First-principles data

Within optB86b-vdW, BiBO3 (R3m) is found to have a V/N of 12.1 Å^3/atom. As measured, BiBO3 (P21/c) has a volume of 13.07 Å³/atom (diffraction).
La2RuI2 (R-3m) was studied in r2SCAN+rVV10, where its net magnetic moment μ equals 0.00 μB per atom.
Cs4Ag3F8 (I4/mmm) was studied in DFT (PBE), where its V/N equals 25.2 Å^3/atom.
CaMn2O4 (Ama2) was studied in r2SCAN+U+rVV10, where its largest local moment equals 3.30 Bohr magnetons, its volume magnetization μ$_{0M}$ equals 0.00 T and its lowest energy among non-FM spin configurations, referenced to FM equals -16 meV per magnetic atom. Experiment gives CaMn2O4 (orthorhombic, Pbcm) an ordered moment of 3.6 μB (for Mn, 4.2 K).